DFT-LDA gives hcp Ag (P63/mmc) an average DOS within approximately ±0.2 eV of the Fermi level of 0.285 states/eV per atom.
optB88-vdW+U gives Cu1 Hg1 I4 K1 (P222) (remark: doubtful) a hole effective mass (harmonic mean over directions) of 1.013 m_0.
DFT (PBE) predicts that As1 Ga4 P2 Sb1 (Cm) (remark: without LO-TO splitting) has a maximum zone-center phonon frequency (no LO-TO splitting) of 348 cm⁻¹.
PET-OMat-S (machine-learned potential) predicts that Ge13 Pb3 (P3m1) has a bulk modulus B0 of 46 GPa.
r2SCAN+D3(BJ) gives orthorhombic SiSe2 (Ibam) (biaxial ε∥ = +3%, (100) plane) a volume per atom of 29 Å³/atom. When unstrained SiSe2 (Ibam) is measured, the volume is 28.25 Å³/atom (diffraction).
DFT-LDA predicts that O4 Ti1 W1 (Cmmm) has an average DOS within approximately ±0.2 eV of the Fermi level of 0.617 states/eV per atom.
DFT (PBE) gives Cd1 Pb2 Se3 (Immm) a volume per atom of 28 Å³/atom.
PET-OMat-S (machine-learned potential) predicts that stishovite (SiO2) (external pressure of 4 GPa) has an enthalpy with the P41212 phase taken as zero of 46.27 meV atom⁻¹.